Simulation summary

* Al1 Ga1 P2 (space group P3m1): GFN1-xTB (tight binding) volume 22 Å³/atom
* Mg3Sb2 (space group P-3m1), +1% uniaxial strain along [11-20]: GGA-PBEsol volume 26 Å³/atom [expt.: unstrained Mg3Sb2 (P-3m1): volume = 26.18 Å³/atom (diffraction)]